Simulation summary

Crystal, Symmetry, System, Theory, Remark, Result, experimental value
MgHfZrIn3, I4/mmm, -, OFR2, -, DOS near EF (about ±0.4 eV) 0.514 states/eV per atom, -
AlCr4, #12, -, DFT (PBEsol), doubtful: it relaxed to a cell whose proportions differ from the given one's by over 8%, DOS near EF (about ±0.4 eV) 0.662 states/eV per atom, -
Fe4AsP, Imma, -, vdW-DF2, not the ground state, DOS near EF (about ±0.4 eV) 1.040 states/eV per atom; electron spin polarization in an energy window around EF -53.44 %; largest atomic spin magnetic moment 2.515 μ_B, -
OS8W3, #65, -, DFT (PBEsol), -, DOS near EF (about ±0.4 eV) 0.512 states/eV per atom, -
Au2Ag8InSn, Cm, -, AM05, -, DOS near EF (about ±0.4 eV) 0.273 states/eV per atom, -
Cr10ReW, #12, -, DFT (r2SCAN), doubtful: two programs disagree under PBEsol, DOS near EF (about ±0.4 eV) 0.372 states/eV per atom, -
Mo2NbTa4, #65, -, DFT (PBEsol), -, DOS near EF (about ±0.4 eV) 0.902 states/eV per atom; modulus of rigidity (Hill average) 51.25 GPa; Young's modulus E in the Hill approximation 142.5 GPa; max. Γ phonon freq. (computed cell) 321.4 cm-1; Ta4Nb3–Ta4Mo3 mixing energy (P6/mmm endmembers as reference) -4.666 meV per atom; polycrystalline Poisson's ratio ν (Hill average) 0.390, -
Mn2Pd3Cu, P4/mmm, -, DFT (r2SCAN), doubtful: it relaxed to a cell whose proportions differ from the given one's by over 8%, DOS near EF (about ±0.4 eV) 0.304 states/eV per atom; largest atomic spin magnetic moment 4.239 μ_B, -
Zr4In, I4/m, -, DFT (PBEsol), -, DOS near EF (about ±0.4 eV) 1.132 states/eV per atom; max. Γ phonon freq. (computed cell) 199.1 cm-1, -
Fe4Hf3Ni2Ti3, #139, -, r2SCAN+rVV10, -, DOS near EF (about ±0.4 eV) 0.759 states/eV per atom; Hf3Fe2Ni–Ti3Fe2Ni mixing energy (P4/mmm endmembers as reference) 30.46 meV per atom, -
Y3LuGa2B2, Cm, -, DFT (PBEsol), -, DOS near EF (about ±0.4 eV) 0.737 states/eV per atom; modulus of rigidity (Hill average) 58.51 GPa; Young's modulus E in the Hill approximation 143.2 GPa; max. Γ phonon freq. (computed cell) 447.7 cm-1; polycrystalline Poisson's ratio ν (Hill average) 0.224; aggregate compressional wave velocity VP 5.019 km/s, -
Ru2PtAl3, P2/m, -, r2SCAN-L, -, DOS near EF (about ±0.4 eV) 0.330 states/eV per atom, -
GaIn5S8, #82, +2% strain applied along the [110] axis, DFT (PBEsol), -, DOS near EF (about ±0.4 eV) 0.249 states/eV per atom; strain energy per atom 1.880 meV per atom; uniaxial tensile stress (negative in compression) 1.307 GPa, -
Pd8STe, #81, -, optB88-vdW, -, DOS near EF (about ±0.4 eV) 0.553 states/eV per atom, -
CoNiP, #129, -, DFT (r2SCAN), "doubtful: the average over energy may be far from the value at the Fermi level itself, and can even change the other way", DOS near EF (about ±0.4 eV) 0.330 states/eV per atom, -
CdO, #154, with the lattice vectors of HgO, rVV10, -, DOS near EF (about ±0.4 eV) 0.273 states/eV per atom; max. Γ phonon freq. (computed cell) 378.4 cm-1, -
Au2Cu2ScSn, #44, -, GAM, -, DOS near EF (about ±0.4 eV) 0.606 states/eV per atom, -
CuGe2Sb3, #8, -, DFT (PBEsol), -, DOS near EF (about ±0.4 eV) 0.204 states/eV per atom; max. Γ phonon freq. (computed cell) 230.4 cm-1, -
Pt3Ag, C2/m, -, vdW-DF2, -, DOS near EF (about ±0.4 eV) 1.291 states/eV per atom, -
La6Sb3Se2S, C2/m, -, DFT (LDA), -, DOS near EF (about ±0.4 eV) 0.491 states/eV per atom, -
WRu3AlGa, I4/mmm, -, HSE12s, -, DOS near EF (about ±0.4 eV) 0.346 states/eV per atom; max. Γ phonon freq. (computed cell) 344.0 cm-1, -
Cd4Mg2SSe3Te2, #8, with the lattice vectors of Mg2Ge4Te2SSe3, DFT (PBEsol), -, DOS near EF (about ±0.4 eV) 0.160 states/eV per atom, -
Se3TeZr4, #107, -, DFT (PBEsol), -, DOS near EF (about ±0.4 eV) 0.569 states/eV per atom; max. Γ phonon freq. (computed cell) 234.7 cm-1; ZrSe–ZrTe mixing energy (P4/nmm endmembers as reference) 18.74 meV per atom, -
Sc4TiVNi6, C2/m, -, vdW-DF-C09, -, DOS near EF (about ±0.4 eV) 0.872 states/eV per atom, -
CdCuMgSe4Zn, #82, -, AM05, -, DOS near EF (about ±0.4 eV) 0.595 states/eV per atom, -
CoPtNi2GeSi, P4mm, -, hybrid DFT (HSE06), -, DOS near EF (about ±0.4 eV) 0.429 states/eV per atom, -
MoNi4, I4/m, -, TM, -, DOS near EF (about ±0.4 eV) 1.082 states/eV per atom, -
Co3Fe6Ge2Si, #12, -, DFT (r2SCAN), -, DOS near EF (about ±0.4 eV) 0.670 states/eV per atom; electron spin polarization in an energy window around EF -42.23 %; max. Γ phonon freq. (computed cell) 346.6 cm-1; largest atomic spin magnetic moment 2.856 μ_B; Fe2CoGe–Fe2CoSi mixing energy (P4/mmm endmembers as reference) 4.996 meV per atom, -
B7NSb6, #119, -, DFT (LDA), -, DOS near EF (about ±0.4 eV) 0.076 states/eV per atom, -
FeNi3, #123, -, rVV10, not the ground state, DOS near EF (about ±0.4 eV) 1.362 states/eV per atom; electron spin polarization in an energy window around EF -11.01 %; largest atomic spin magnetic moment 2.912 μ_B, "FeNi3 (Pm-3m): ordered moment 2.75 μB (for Fe, neutron diffraction)"
Co2NiRu2, #10, -, rVV10, -, DOS near EF (about ±0.4 eV) 1.279 states/eV per atom; electron spin polarization in an energy window around EF -30.11 %; largest atomic spin magnetic moment 1.686 μ_B, -
Cu2GeTe3, Cm, -, hybrid DFT (HSE06), -, DOS near EF (about ±0.4 eV) 0.092 states/eV per atom, -